Computed values

- Sb3Al5N7P in P3m1, trigonal: BEEF-vdW density of states within about 0.4 eV of the Fermi level 0.291 states/eV per atom
- LaRhSiP in P4/nmm, tetragonal: PET-OMat-S (machine-learned potential) shear modulus (Hill average) 57.38 GPa, Young's modulus (Hill average) 144.0 GPa, elastic constant C11 183.6 GPa, elastic constant C12 82.73 GPa, elastic constant C13 43.13 GPa, elastic constant C33 179.8 GPa
- ScInTe2 in P-3m1, trigonal: r2SCAN meta-GGA volume 31.5 Å³/atom
- Mo5Ni in C2/m, monoclinic: DFT (PBEsol) lowest optical phonon at the zone centre (negative if imaginary) -60.61 cm⁻¹
- ordered AlP0.5As0.375Sb0.125 in P3m1, trigonal: r2SCAN meta-GGA density 3.182 g/cm³, mean distance to the nearest neighbour 2.412 Å, lattice constant a 3.973 Å, lattice constant c 26.19 Å, mean distance from the Al site to its 4 nearest neighbours 2.443 Å
- BaCrO4 in I4_1/a, tetragonal, pressurized to 10 GPa: DFT-LDA mean electron effective mass 3.16 m_e
- γ-TeO2, +6.75% [010]/[100] shear strain: HSE06 hybrid DFT computed smallest direct gap 4.529 eV, energy relative to the unstrained cell 5.754 meV/atom, shear stress 1.650 GPa; vs lab value: unstrained TeO2 (alpha-TeO2 (paratellurite), P41212): smallest direct gap 3.79 eV (powder, diffuse reflectance spectroscopy)
- ordered NbReS3.5Te0.5 in Pm, monoclinic: rev-vdW-DF2 hole mass (harmonic mean over directions) 1.110 m_e
- ordered Ga0.2Al0.8P0.2As0.8 in R3m, rhombohedral: SCAN mean electron effective mass 0.33 m_e
- ordered Ba0.5Sr0.5S0.5Te0.5 in R3m, rhombohedral: HSE06 hybrid DFT lattice constant a 4.609 Å, lattice constant c 22.83 Å, density 4.561 g/cm³, mean distance to the nearest neighbour 3.197 Å
- MgLaPt in C2/m, monoclinic, pressurized to 2 GPa: HSE06 hybrid DFT computed band gap 0.00 eV
- Cr5Si in Cmmm, orthorhombic: SevenNet-l3i5 (machine-learned potential) bulk modulus 199 GPa
- Zn2CdTe3 in Cmc2_1, orthorhombic: DFT (PBEsol) (remark: without LO-TO splitting) highest zone-center phonon frequency 183 cm-1
- AuCuIn2O2Se2 in P-4m2, tetragonal: WC (remark: doubtful: it includes the strain energy of another functional's geometry) formation energy -0.58 eV/atom
- ScAsO3 in R3m, rhombohedral: HSE06+BSE binding energy of the lowest direct exciton 0.952 eV, energy of the lowest bright exciton 5.008 eV, refractive index at 589 nm with excitons 2.124
- CoSi2 in P6/mmm, hexagonal: HSE06 hybrid DFT (remark: doubtful: it includes the strain energy of another functional's geometry) energy relative to the I4/mcm structure 808.2 meV/atom